Simulation summary

orthorhombic Ta3B4 (Immm)
functional: DFT (r2SCAN)
density of states at the Fermi level with spin-orbit coupling: 0.24 per eV per atom
atomisation energy per atom including spin-orbit effects: 7.58 eV/atom

orthorhombic BaTb2Te4 (Pnma)
functional: r2SCAN+rVV10
electron mass parallel to the b-axis: 0.23 m_0
electron m* (∥ c): 0.61 m_0
electron effective mass me* along the a direction: 1.0 m_0

Sr3Ag2In7 (R-3m)
functional: DFT (r2SCAN)
unscreened plasma energy of the conduction electrons: 5.04 eV
minimum unscreened ħω_p over polarizations: 4.05 eV
lowest plasmon energy: 10.53 eV
plasmonic figure of merit −ε′/ε″ at 633 nm: 0.72
fraction of incident sunlight absorbed by an opaque specimen: 30 %
luminous transmittance of a 10 nm thick film: 27 %

rhombohedral Na3Rh3TiS8 (R-3m)
functional: DFT (r2SCAN)
heat of formation: -1.03 eV/atom

tetragonal NbAg2Zn3 (P4/mmm)
functional: DFT (r2SCAN)
modulus of rigidity: 42.5 GPa
modulus of elasticity in tension: 114 GPa
Poisson's ratio: 0.34
theoretical density: 8.91 g/cm3
K: 119 GPa
universal anisotropy index A^U: 2.1

orthorhombic DyErAg2Te4 (Cmm2)
functional: r2SCAN+rVV10
atomic volume: 28.8 Å3/atom

monoclinic Sr4O3F2 (C2/m)
functional: DFT (r2SCAN)
mean Bader effective charge QB of Sr: 1.58 e
mean Bader effective charge QB of O: -1.52 e
mean Bader effective charge QB of F: -0.87 e

B2 LaAg
functional: DFT (r2SCAN)
11 component of the elastic stiffness tensor in Voigt notation: 72.8 GPa
12 component of the elastic stiffness tensor in Voigt notation: 46.7 GPa
44 component of the elastic stiffness tensor in Voigt notation: 22.2 GPa
experiment: C11 = 60.3 GPa (270 K, elastic constant measurement), C12 = 43.2 GPa (270 K, elastic constant measurement), C44 = 20.9 GPa (270 K, elastic constant measurement)